First-principles data

hybrid DFT (HSE06) run on V_O defect in amorphous In-Ga-Zn oxide, In/Ga/Zn = 2/1/1, 171-atom cell, configuration 5 (remark: a learned potential made the glass; not checked against measurements) finished: percolation threshold energy for long-range hopping above the most stable site, charge state +2 = 1.46 eV
DFT (r2SCAN) run on amorphous InGaZnO_x (In/Ga/Zn molar ratio 1/1/2), In atom (bonded to 5 O and 1 H; to 6 O without the defect; 1.88 Å from the defect) at an O vacancy holding one H (charge -1; as H on metal; the missing O was bonded to 3 In and 1 Zn; nearest metals Zn at 1.9 Å, In at 2.2 Å, In at 2.6 Å, In at 3.1 Å and Zn at 3.7 Å) (remark: not checked against measurements; a learned potential made the glass; metals trap two of the electrons, and in HSE06 such forms are almost never as stable as charge +1; includes a lasting rearrangement of the glass; without the cell's charged background, about 0.2 eV higher per unit of positive charge; with the core hole its sign may differ) finished: initial-state In 1s core-level binding energy shift relative to the In average in the defect-free film = 0.36 eV, initial-state indium 1s core-electron binding energy minus that of the same atom without the defect = 0.12 eV
r2SCAN ΔSCF on r2SCAN+rVV10 geometries run on α-cristobalite SiO2(101) slab terminated by 2.4 Me3SiO and 2.4 OH groups per nm² of surface, C atom (in a molecule with no bond to the surface; bonded to 3 H and O) of intact adsorbed MeOH, coverage 0.61 × 10¹⁴ cm⁻² (remark: its lab check passed, but had no case like this; one of several forms of this termination) finished: C 1s XPS binding energy referred to the vacuum level of the surface before adsorption and calibrated to a single measured peak = 291.25 eV
r2SCAN+rVV10 run on HCl/α-Al2O3(1-102) (clean surface), coverage 0.82 per nm², reacted: split into Cl (on Al) and H (on O), 1 Cl-H bond opened (remark: not checked against measurements; other products may be lower) finished: E_ads for reactive adsorption from the gas phase (negative if exothermic) = -2.04 eV
LC-ωPBE-D3(BJ)/SMD//B3LYP-D4 run on the aqueous cleavage of the Si-O bond of Si(OH)2F-OSiH3 (a cluster model of SiO2) by OH⁻, no further explicit waters, etchant at 1 mol/L, associative path (remark: this method missed its lab check; with so few waters the separated reactants lie too high, so the etchant seems too reactive) finished: ΔG of the reactant complex vs. separated reactants (25 °C) = -65.1 kJ mol⁻¹, Gibbs free energy difference ΔG at 25 °C of transition state 1 (Si-O formation accompanied by H transfer) with respect to the sum of the isolated reactants = -7.2 kJ mol⁻¹, Gibbs free energy of the intermediate (adduct) relative to the separated reactants at 25 °C = -78.6 kJ mol⁻¹, Gibbs free energy change ΔG on going from the separated reactants to the second TS (Si–O scission) at 25 °C = -31.1 kJ mol⁻¹, ΔG of the product complex vs. separated reactants (25 °C) = -58.8 kJ mol⁻¹
PBEsol ΔSCF on r2SCAN+rVV10 geometries run on Ir(111), with a quarter layer of O in fcc hollows (2×2), Br atom (bonded to H, and to Ir of the surface; donating an H bond to O) of intact adsorbed HBr, coverage 0.98 per nm² (remark: not checked against measurements; at best metastable, as a reacted form is lower) finished: Br 3d5/2 core-electron binding energy shift (ΔCEBE) relative to Br bound to H in an isolated HBr molecule once the adsorbate-free substrate's work function is added = -1.43 eV
rev-vdW-DF2 run on dissociation of adsorbed NiCl into adsorbed Ni and Cl on Si-terminated NiSi2(111) finished: d_TS(Ni-Cl), breaking bond = 3.15 Å, transition-state imaginary-mode wavenumber with immobile slab atoms, sign dropped = 70 cm^-1, net Bader charge of the adsorbate at the transition state = -0.80 e, ZPE correction to the forward barrier = -0.01 eV
DFT (r2SCAN) run on W in Im-3m, in shear on (001) along [100], other stresses relaxed finished: volumetric strain at a shear strain of 1.4% = 0.0 %, volumetric strain at a shear strain of 3.5% = 0.1 %, volumetric strain at a shear strain of 7% = 0.3 %, volumetric strain at a shear strain of 10.5% = 0.6 %, volumetric strain at a shear strain of 14% = 1.1 %, volumetric strain at a shear strain of 17.5% = 1.7 %
DFT (r2SCAN) run on nickel digermanide in Cmce, axis convention c < b < a finished: lattice parameter along the a axis = 10.800 Å, lattice constant b = 5.739 Å, unit-cell parameter c = 5.732 Å; vs observed: a = 10.83, b = 5.763, c = 5.762 Å (on the paper's own axes)
DFT-LDA run on polar orthorhombic ZrO2 (space group Pca2_1) with 9.38% of the cations replaced by Y and 9.38% by V, σ = 0, Zr26Y3V3O64 SQS (one configuration), monodomain, direction 1 = longest axis, direction 3 = +P defined from the fluorite structure (remark: not checked against measurements; functionals disagree widely) finished: piezoelectric coefficient e33 = -1.02 C m⁻²
RPBE on rescaled r2SCAN geometries run on WC in P-6m2, free-standing 1.17 nm thick (11-20) film, 8 atomic layers (remark: not checked against measurements) finished: energy per atom relative to the bulk crystal at 0 K = 0.398 eV/atom, excess energy normalized by the nominal surface area at 0 K = 3.51 J/m^2
LAK on r2SCAN geometries run on amorphous InGaZnO_x (In/Ga/Zn molar ratio 3/1/2), In atom (bonded to 6 O; to 5 O without the defect; 2.81 Å from the defect) at interstitial H (charge +1; as a hydroxyl; nearest metals Zn at 2.5 Å, Ga at 2.5 Å, In at 2.6 Å, In at 2.8 Å and In at 2.9 Å) (remark: such values missed their lab check, which had only other elements; a learned potential made the glass) finished: indium-115 quadrupolar coupling C_Q = -109 MHz
harmonic transition-state theory on r2SCAN+rVV10//rev-vdW-DF2 run on ligand dissociation step Al(C2H5)2(acac)(ad) → Al(C2H5)2(ad) + acac(ad) on the Al/Rh-terminated (110) face of RhAl, acac: acetylacetonate (remark: the same calculation in rev-vdW-DF2 missed its lab check on barriers; only an estimate, as no saddle converged) finished: decadic logarithm of the forward rate coefficient in s⁻¹ at 200 °C = 0.5, decadic logarithm of the forward rate coefficient in s⁻¹ at 300 °C = 3.0, decadic logarithm of the forward rate coefficient in s⁻¹ at 400 °C = 4.7, log10(k_rev/s⁻¹) at 300 °C, per site at unit coverages = 8.1, common logarithm of the reaction probability per molecule striking the surface from the gas at 300 °C = -0.9
transition-state theory on ωB97M-V//r2SCAN+rVV10 run on amorphous Ta2O5 with 4.7 OH per nm², reaction C5H13O3Si* + H* → C5H14O3Si at a full inhibitor layer of trimethoxy(propyl)silane (bound by Si(nPr)(OMe)3 + H* → SiC5H13O2* + CH4O; 1.6 per nm²), 1.27 nm² cell (remark: r2SCAN+rVV10 missed its lab check on layers' densities and losses; a higher saddle may lie on the way; one patch of a glass that a learned potential made; other bonds change too; the slab has a lower form) finished: Arrhenius activation energy in the forward direction at 250 °C = 1.39 eV, log10 of the forward rate constant in s⁻¹ at 250 °C = -1.2, log10 of the back-reaction rate constant in s⁻¹ at 250 °C = 3.8
DFT (r2SCAN) run on H at an interstitial site in amorphous In-Ga-Zn oxide (In:Ga:Zn = 3:1:1 at. ratio), -1 charge state, H–Zn bond lengths 1.63 Å and 1.75 Å, shortest H···O distance 2.43 Å (remark: a learned potential made the glass; this method's wavenumbers just missed their lab check) finished: largest harmonic wavenumber of the hydrogen vibrations = 1539 cm^-1, Bader charge of H = -0.45 e
rev-vdW-DF2 run on the reaction CH3I* → CH3* + I* on Si-terminated C49-TiSi2(021) (axes a < c < b) (remark: not checked against measurements) finished: energy of reaction with all species adsorbed separately = -2.04 eV